Calculated properties

We ran r²SCAN on N2 Ta3 in R-3c and found that its shear modulus of elasticity is 138 GPa and its Young's modulus is 362 GPa.

When Ti3VIr2O in Fd-3m is calculated with r²SCAN, the shear modulus of elasticity is 103 GPa and the Young's modulus is 270 GPa.

We ran r²SCAN on Be1 O4 Zn3 in I-42m and found that its bulk modulus B0 is 166 GPa.

We ran HSE06 on IrO3 in Pnna and found that its theoretical Eg is 1.08 eV.

We ran HSE06+D3 on Cl1 Mn1 O3 in Cmc21 and found that its theoretical Eg is 3.19 eV.

When a (001)-oriented surface of Ag1 Cd2 Ga1 S2 Se2 in Cm is calculated with r2SCAN+rVV10, the surface energy is 0.44 J/m^2.

When Al1 Ga2 In1 O6 in C2/m is calculated with PBEsol, the bulk modulus B0 is 142 GPa.

We ran HSE06 on Y2GaRhW2O12 in P21 and found that its theoretical Eg is 2.72 eV.

We ran r²SCAN on B8 Ba1 C2 N6 in Pnnm and found that its E_form is -1.03 eV/atom.

We ran r²SCAN on Ga1 O4 Pb1 Sb1 in P42/m and found that its E_form is -1.62 eV/atom.

We ran r²SCAN on Co1 Fe7 in Im-3m and found that its mass density is 8.09 g/cc, its ΔE vs. competing phases is 8 meV per atom, its cohesive energy of the solid is 4.73 eV/atom and its N(EF) is 0.74 per eV per atom.

We ran r²SCAN on the (100) surface of CoGeSb in P21/c and found that its surface energy is 1.03 J/m^2.

We ran r²SCAN on Ti5Sn2B8 in P-3m1 and found that its E_form is -0.88 eV/atom.

When a (001)-oriented surface of Ac3 As1 Ba2 S4 in I4/mmm is calculated with r²SCAN, the vacuum work function is 1.22 eV.

We ran r²SCAN on a (001)-oriented surface of Sc2 Th2 Y5 in Cmcm (remark: on (001), C next to Sc and Y, H to Sc, Th and Y) and found that its DFT-r2SCAN energy of side-by-side CH4 dissociation products is -1.24 eV.

When O4 Pt3 Tl1 in Fm-3m is calculated with r²SCAN, the bulk modulus B0 is 179 GPa.

We ran r2SCAN+D4 on Cu2 S4 Ta1 in I-42m and found that its bulk modulus B0 is 27 GPa.

We ran r²SCAN on C3 Hf8 N2 in C2/m and found that its E_form is -1.16 eV/atom.

When Al1 Ir1 in P213 is calculated with r²SCAN, the E_form is -0.86 eV/atom. Experimentally, Al1 Ir1 (Pm-3m) has a formation enthalpy of -185.5 kJ/mol (powder, direct synthesis calorimetry).

We ran r2SCAN+rVV10 on antifluorite K2O and found that its theoretical Eg is 2.22 eV.

We ran r²SCAN on Cu1 Pa1 Si1 in P63/mmc and found that its energy cost of the most favourable interchange of two atoms of different species is 1.07 eV.

We ran r2SCAN+U on LiCrF6 in R-3 (remark: the magnetic order is undecided) and found that its largest local moment is 0.87 μ_B, its net magnetization is 0.13 T and its energetic preference for ferromagnetism over the lowest-lying alternative ordering is 1 meV per magnetic atom.

We ran r2SCAN+rVV10 on Ac2 Se1 Te1 in R-3m and found that its bulk modulus B0 is 62 GPa.

When Ag1 Al1 Mg1 S3 in C2221 is calculated with r2SCAN+rVV10, the net spin moment is 0.00 Bohr magnetons per atom.

When a (0001)-oriented surface of Au1 Se4 Sn2 in R-3m is calculated with RPBE, the RPBE-calculated oxygen adsorption energy ΔE_O* is 2.30 eV.

We ran HSE06 on B1 N3 Zn3 in P63/mmc and found that its theoretical Eg is 1.52 eV.

We ran HSE06 on Li2LaAlO4 in I-42m and found that its E_form is -2.86 eV/atom.

When InO in I4/mmm is calculated with rev-vdW-DF2, the E_form is -1.33 eV/atom.

When CdAl2S4 in I-42m is calculated with HSE06, the theoretical direct band gap is 3.77 eV and the theoretical band gap with SOC is 3.68 eV. In experiments on CdAl2S4 (I-4), the band gap is 3.94 eV (single crystal, 85 K, transmittance and reflectance). In experiments on CdAl2S4 (tetragonal, I-4), the band gap is 4.2 eV (approximate).

We ran r²SCAN on a (30-32)-oriented surface of Ga1 Pt1 Zr1 in P-62m and found that its surface energy is 1.75 J/m^2.

We ran r2SCANh on wolframite-type InNbO4 and found that its net spin moment is 0.00 Bohr magnetons per atom.

When F15 Mn2 Ti2 in C2 is calculated with r2SCAN+U+rVV10, the shear modulus of elasticity is 28 GPa and the Young's modulus is 65 GPa.